We ran HSE06@PBE on Ga₃PAs₂ (space group P3m1, #156) (+3.38% shear deformation between [11̄00] and [0001]) and found that its theoretical minimum direct band gap is 1.518 eV.
We ran DFT-PBEsol on fluorite-type silicon dioxide and found that its theoretical minimum direct band gap is 1.810 eV. Experimentally, SiO2 (P42/mnm) has an optical gap of 8.75 eV (single crystal, 290 K, optical absorption threshold).
When hexagonal CsMgCl3 (space group P63/mmc) (+1% biaxial strain in the (0001) plane) is calculated with PBE0@PBE, the theoretical minimum direct band gap is 7.147 eV. When unstrained CsMgCl3 (P63/mmc) is measured, the band gap is 8.5 eV.
When SnGeSe₄ (space group I4̄, #82) ((001) plane strained biaxially by +1.5%, remaining dimensions unchanged) is calculated with MS2, the theoretical minimum direct band gap is 1.959 eV.
We ran DFT-PBEsol on AlGaInSb₃ (space group Imm2, #44) ([001] axis strained uniaxially by +0.5%) and found that its theoretical minimum direct band gap is 0.178 eV.
We ran TASK on rock-salt lithium hydride ([111] axis strained uniaxially by -1%) and found that its theoretical minimum direct band gap is 5.346 eV.
We ran TPSS on Ba2TiSnO6 (space group Fm-3m) and found that its theoretical minimum direct band gap is 2.885 eV.
We ran HSE06@PBE on KSr2AsI2 (space group P-6m2) (on the lattice of RbSr2AsI2) and found that its theoretical minimum direct band gap is 1.574 eV.
When Mo₃WS₆Se₂ (space group Cm, #8) ((100) biaxial strain, ε = +4.5%) is calculated with HSE06@PBE, the theoretical minimum direct band gap is 1.471 eV.
When Al₂Ga₆P₇As (space group P3m1, #156) ((0001) plane strained biaxially by +2.25%, remaining dimensions unchanged) is calculated with HSE06@PBE, the theoretical minimum direct band gap is 1.789 eV.
When Zn₅Mg₃O₈ (space group Pm, #6) (+2.25% shear deformation between [001] and [010]) is calculated with PBE0@PBE, the theoretical minimum direct band gap is 4.004 eV.
When Pb₂Cs₂Br₃I₃ (space group Cmmm, #65) ((010) biaxial strain, ε = +1.5%) is calculated with DFT-PBE, the theoretical minimum direct band gap is 1.479 eV. When Pb2Cs2Br3I3 (alloy, Pnma) is measured, the band gap is 2.17 eV (film, 295 K, optical absorption).
We ran DFT (LDA) on Ge₄SSe₃ (space group Pm, #6) and found that its theoretical minimum direct band gap is 0.907 eV.
When anatase-type ZrO2 (space group I41/amd) (-0.5% uniaxial strain along [001]) is calculated with TASK, the theoretical minimum direct band gap is 5.387 eV. When unstrained ZrO2 (monoclinic, P21/c) is measured, the smallest direct gap is 5.3 eV (electron energy loss spectroscopy).
We ran DFT-r2SCAN on SnSi₇C₈ (space group P3m1, #156) and found that its theoretical minimum direct band gap is 2.851 eV.
We ran HSE06@PBE on ZrAl₂BaO₆ (space group I4̄2m, #121) and found that its theoretical minimum direct band gap is 4.749 eV.
We ran GW (G0W0@PBE) on cubic CaZrO3 (space group Pm-3m) (at 1.5 GPa) and found that its theoretical minimum direct band gap is 5.431 eV.
We ran DFT-PBE on HfZrPb₂O₆ (space group P4/mmm, #123) (at p = 6 GPa) and found that its theoretical minimum direct band gap is 2.471 eV.
When a sheet of LiBiCl4 (+0.75% biaxial strain in its plane) is calculated with DFT-PBEsol, the theoretical minimum direct band gap is 3.022 eV.
We ran HSE06@PBE on AgLa₃GeS₇ (space group P6₃, #173) ((0001) biaxial strain, ε = +1%) and found that its theoretical minimum direct band gap is 3.564 eV. Measurements on unstrained AgLa3GeS7 (hexagonal, P63) find a band gap of 2.5 eV.
When SnSi₅ (space group I4̄m2, #119) is calculated with GW (G0W0@PBE), the theoretical minimum direct band gap is 0.792 eV.
We ran WC on GeSiO₄ (space group P2₁, #4) ([100] axis strained uniaxially by +1%) and found that its theoretical minimum direct band gap is 4.543 eV.
We ran GW (G0W0@PBE) on InScN₂ (space group R3̄m, #166) ((0001) biaxial strain, ε = -1%) and found that its theoretical minimum direct band gap is 3.113 eV.
When Zr₂LaNaO₆ (space group Imm2, #44) ((001) biaxial strain, ε = +1.2%) is calculated with HSE06@PBE, the theoretical minimum direct band gap is 5.830 eV.